First-principles data

corundum-type Mg4Ta2O9 (P-3c1) by r2SCAN -> elongation of the crystal's equilibrium form 1, flatness of the Wulff construction 1.04, percentage area of the main crystallographic form in the equilibrium habit 45 %, average surface energy of the equilibrium crystal shape 1.32 J/m^2, energy of formation of a 5 nm nanocrystal -2.998 eV atom⁻¹, Wulff crystal sphericity 0.92
W4Sm2RaO16 (C2/c) by HSE06 -> formation enthalpy -2.65 eV atom⁻¹
Zn2HgTe2S (Cmc2_1) by HSE06 with spin-orbit coupling where it matters, at 300 K -> density of states effective mass of holes calculated with the HSE06 hybrid functional 0.41 m_e
BiTeO4 (Cc) by HSE06 -> calculated band-gap energy 3.81 eV
perovskite SnSrO3 (Pnma) by HSE06 -> HSE06 conduction-band complexity factor 1, me* (HSE06, lightest direction) 0.31 m_e, HSE06 conduction-band effective mass in the heavy-mass direction 0.37 m_e, assured HSE06 conduction-band complexity factor 1, assured DOS mass md* for electrons from HSE06 0.34 m_e, smallest HSE06 direct gap between the first and second conduction bands near the band edge (up to 5 eV) 3.14 eV
ordered Mg0.5Zn0.5O (Pna2_1) by HSE06 -> calculated min. direct gap 3.92 eV [measured: Mg0.5Zn0.5O (alloy, P63mc): band gap = 4.5 eV (film)]
MgAs2 (I4_122), Mn atom occupying an As lattice site (Mn_As) by the study of a defect (r2SCAN, against HSE06's band edges) -> defect formation energy E_f (EF at midgap, most favorable chemical potentials) 2.54 eV
Ag3La12CaGe4S28 (P3) by r2SCANh -> formation enthalpy -1.85 eV atom⁻¹
D019 SnFe3 (P6_3/mmc), (21-30) surface by r2SCAN -> surface energy σ 1.38 J/m^2
ordered AlSb0.5P0.5 (I-42d) by r2SCAN+rVV10 -> interband spacing to the next-higher band at the electron band edge 0.57 eV, minimum splitting between the top two valence bands near the VBM 0.03 eV, effective hole mass mh* along the direction of smallest mass 0.50 m_e, hole effective mass in the heaviest direction 0.65 m_e, magnitude of the exchange splitting of the valence band edge 0.00 eV, energy separation to the next band at the valence band maximum 0.12 eV
tetragonal ZrOS by r2SCAN -> shear elastic modulus 93 GPa, elastic modulus (E) 238 GPa
Sr2ZnMoO6 (I4/m) by HSE06 -> calculated min. direct gap 3.79 eV, calculated band-gap energy (incl. SOC) 3.64 eV [measured: band gap = 2.7 eV (powder, diffuse reflectance)]